Benchmark for MnHg (Pm-3m)

Band gap. Calculations give 0.00 eV with WC and 0.00 eV with LDA (VWN). In the lab it is 0 eV (metallic, no gap).

Volume. Calculations give 16.01 Å³/atom with LDA. Measurements give 18.38 Å³/atom (diffraction).

Lattice constant a. Calculations give 3.175 Å with LDA. In the lab it is 3.314 Å (CsCl type, powder, 291 K, X-ray diffraction), 3.318 Å (B2, powder, 297 K, 52.4 at.% Mn by analysis, X-ray diffraction) and 3.325 Å (diffraction).